Calculated properties

We ran PBEsol on ZrV2C3 in I4/mmm, no. 139 and found that its lowest optical phonon frequency at Γ (imaginary shown as negative) is 208.3 cm⁻¹. We ran PBEsol on diyttrium carbide in R-3m, no. 166 (under biaxial strain of -3% in the (0001) plane, other dimensions fixed) and found that its basal-plane resistivity due to electron-phonon scattering at room temperature is 32.65 uOhm cm, its c-axis electron-phonon resistivity at room temperature is 73.08 uOhm cm, its electron-phonon coupling strength λ is 0.298 and its conduction-electron mean free path at room temperature is 4.795 nm. Experiment gives unstrained Y2C (R-3m) a resistivity of 217 μΩ cm (polycrystal, 300 K) and a resistivity of 446 μΩ cm (293 K). When CV2 in P-3m1, no. 164 is calculated with r²SCAN, the basal-plane resistivity due to electron-phonon scattering at room temperature is 24.34 uOhm cm, the c-axis electron-phonon resistivity at room temperature is 19.86 uOhm cm, the electron-phonon coupling strength λ is 0.168 and the conduction-electron mean free path at room temperature is 11.18 nm. When ordered Zr0.5Hf0.5O2 in I41/a, no. 88 is calculated with PBEsol (remark: doubtful), the harmonic average of the effective mass of holes over crystal directions is 1.604 m₀. When PtCuAl4 in I422, no. 97 is calculated with SevenNet-l3i5 (machine-learned potential), the mean atomic volume is 16 A^3/atom. We ran PBEsol on α-gallium(III) oxide in R-3c, no. 167 (under an applied pressure of 6 GPa) and found that its mean atomic volume is 9 A^3/atom. Measurements on Ga2O3 (C2/m) at ambient pressure find a volume of 10.44 Å³/atom (273 K, diffraction). We ran r²SCAN on TiWGe2 in P4mm and found that its density of electronic states g(E) within roughly 0.2 eV on either side of the Fermi level is 0.479 states/eV per atom, its average Fermi velocity is 5.233 10⁵ m/s, its G_VRH is 91.07 GPa, its Young's modulus (Voigt–Reuss–Hill average) is 231.5 GPa, its elastic stiffness c11 is 259.5 GPa and its elastic stiffness c12 is 102.7 GPa. When vacancy-ordered double perovskite rubidium hexachloroplatinate (lattice fixed to that of Cs2PtCl6) is calculated with r²SCAN, the mean distance to the closest neighbouring atom is 2.633 Å and the avg. NN distance at the Rb site (12 neighbors) is 3.655 Å. We ran LDA on zinc-blende SiGe in F-43m (-2.4% biaxial strain in the (001) plane, other dimensions held) and found that its lowest optical phonon frequency at Γ (imaginary shown as negative) is 436.1 cm⁻¹. When AgCuIn2 in P3m1, no. 156 is calculated with PBE (remark: doubtful: it includes the strain energy of another functional's geometry), the E_form is 0.2 eV atom⁻¹. When rock-salt hafnium carbide in Fm-3m, no. 225 is calculated with PBEsol+SOC, the mean atomic volume is 12 A^3/atom. We ran EAM (force field) on 2H-silver (under an applied pressure of 4.5 GPa) and found that its lowest optical phonon frequency at Γ (imaginary shown as negative) is 84.51 cm⁻¹.